First-principles data

We ran HSE06@PBE on ordered Ge0.5Si2.5N4 [I-4, tetragonal] and found that its calculated widest gap near the Fermi level is 5.063 eV and its calculated gap between filled and empty levels is 5.063 eV.
We ran PBE0@PBE on a Si(N) center in ordered In0.25Ga0.25Al0.5N [P-42m, tetragonal] (1/16 substitution) (remark: doubtful) and found that its calculated widest gap near the Fermi level is 1.394 eV and its calculated gap between filled and empty levels is 1.394 eV.
When ordered AlSb0.5As0.5 [P-4m2, tetragonal] is calculated with HSE06@PBE, the calculated widest gap near the Fermi level is 1.354 eV and the calculated gap between filled and empty levels is 1.354 eV.
We ran PBEsol0 on a Sc(Mg) center in Mg2OsH6 [Fm-3m, cubic] (1/16 substitution) and found that its calculated widest gap near the Fermi level is 4.335 eV and its calculated gap between filled and empty levels is 0.000 eV.
When an In(Al)⁰ center (site 1 of 2) in ScInAl2O6 [R3, rhombohedral] (40-site supercell) is calculated with HSEsol, the calculated widest gap near the Fermi level is 5.022 eV and the calculated gap between filled and empty levels is 5.022 eV.
We ran r2SCAN on I substituting for S in a sheet of MoS2 (4.17% I) and found that its calculated widest gap near the Fermi level is 1.459 eV and its calculated gap between filled and empty levels is 0.000 eV.
We ran PBEsol on an Al(Ga) center in GaBAs2 [R3m, rhombohedral] (1/7 substitution) and found that its calculated widest gap near the Fermi level is 0.335 eV and its calculated gap between filled and empty levels is 0.335 eV.
When MgZn2O3 [I-4m2, tetragonal] (with -2.4% equibiaxial strain applied parallel to (001)) is calculated with LDA, the calculated widest gap near the Fermi level is 1.285 eV and the calculated gap between filled and empty levels is 1.285 eV. When MgZn2O3 (alloy, P63mc) is measured, the band gap is 3.99 eV (film, optical transmission).
We ran HSE03 on a V(P)⁰ center in BP [I-4m2, tetragonal] ((001)-oriented, in-plane biaxial strain of +1.6%, supercell size 32 atoms) and found that its calculated widest gap near the Fermi level is 0.722 eV, its calculated gap between filled and empty levels is 0.000 eV, its net spin moment of the cell is 1 μB and its largest spin moment on one atom is 0.095 μB. In experiments on undoped BP (F-43m), the band gap is 2.1 eV.
We ran r2SCAN+rVV10 on ordered Mg0.5Cd0.5Se [P3m1, trigonal] and found that its calculated widest gap near the Fermi level is 1.897 eV and its calculated gap between filled and empty levels is 1.897 eV.
We ran r2SCAN on a V(Ga)⁰ center in spinel ZnGa2O4 [Fd-3m, cubic] (28-site supercell) and found that its calculated widest gap near the Fermi level is 2.257 eV and its calculated gap between filled and empty levels is 0.000 eV.
When a V(O)⁰ center in MgO (32-site supercell) is calculated with HSE06, the calculated widest gap near the Fermi level is 4.273 eV and the calculated gap between filled and empty levels is 4.273 eV. Experimentally, undoped MgO (rock salt, Fm-3m) has a band gap of 7.7 eV.
We ran PBE on an Al(Sc)⁰ center (site 1 of 2) in ordered Sc0.8Al0.2N [C2/m, monoclinic] (30-site supercell) and found that its calculated widest gap near the Fermi level is 0.417 eV and its calculated gap between filled and empty levels is 0.417 eV.
We ran HSEsol on KLiSnN2 [P-4m2, tetragonal] and found that its calculated widest gap near the Fermi level is 1.540 eV and its calculated gap between filled and empty levels is 1.540 eV.
When N substituting for O (site 5 of 5) in MgZn4O5 [Cm] (20% N) is calculated with PBEsol, the calculated widest gap near the Fermi level is 0.789 eV and the calculated gap between filled and empty levels is 0.000 eV. Experiment gives Mg0.2Zn0.8O (wurtzite, P63mc) a band gap of 3.58 eV (film, 300 K, UV-Vis transmittance and reflectance).
We ran HSE06 on Si and found that its calculated widest gap near the Fermi level is 1.177 eV and its calculated gap between filled and empty levels is 1.177 eV. When it is measured, the band gap is 1.12 eV (cubic, 298 K).